{"formula": "MgZn4Te2Se3", "sg": "Cm", "xc": "DFT (PBEsol)", "volume [Å³ per atom]": 25.3}
{"formula": "ZrSn3Te8", "sg": "P2/m", "xc": "rVV10", "volume [Å³ per atom]": 33.3}
{"formula": "In2Te", "sg": "Cmcm", "case": "-1% biaxial strain in the (100) plane", "xc": "hybrid DFT (HSE06)", "density of states within about 0.2 eV of the Fermi level [states/eV per atom]": 0.302, "energy relative to the unstrained cell [meV/atom]": 0.956, "mean in-plane stress, positive in tension [GPa]": -0.480}
{"formula": "Y2ScSi6", "sg": "P6/mmm", "xc": "DFT (PBEsol)", "remark": "without LO-TO splitting", "highest zone-center phonon [cm⁻¹]": 469}
{"formula": "BeCu2GeSe4", "sg": "I-42m", "xc": "DFT (r2SCAN)", "remark": "without LO-TO splitting", "highest zone-center phonon [cm⁻¹]": 491}
{"formula": "YSBr", "sg": "Pmmn", "xc": "rVV10", "calculated band gap [eV]": 2.73}
{"formula": "Mg2ZnO3", "sg": "I4/mmm", "xc": "SCAN+rVV10", "calculated band gap [eV]": 3.11}
{"formula": "SrTiF6", "sg": "Fm-3m", "xc": "DFT (PBEsol)", "formation energy [eV per atom]": -3.67}
{"formula": "NaAlNH", "sg": "P63mc", "xc": "DFT (PBEsol)", "electron effective mass [electron masses]": 0.32}
{"formula": "iron diboride", "sg": "Pnma", "xc": "DFT (r2SCAN)", "remark": "without LO-TO splitting", "highest zone-center phonon [cm⁻¹]": 948}
{"formula": "Ag2In2Se3S", "sg": "C2", "xc": "DFT (r2SCAN)", "formation energy [eV per atom]": -0.55}
{"formula": "NiAs-type BaO", "sg": "P63/mmc", "xc": "PET-OMat-S (machine-learned potential)", "remark": "without LO-TO splitting", "highest zone-center phonon [cm⁻¹]": 410, "measured": "BaO (Fm-3m): highest zone-centre phonon = 146 cm⁻¹ (infrared TO mode)"}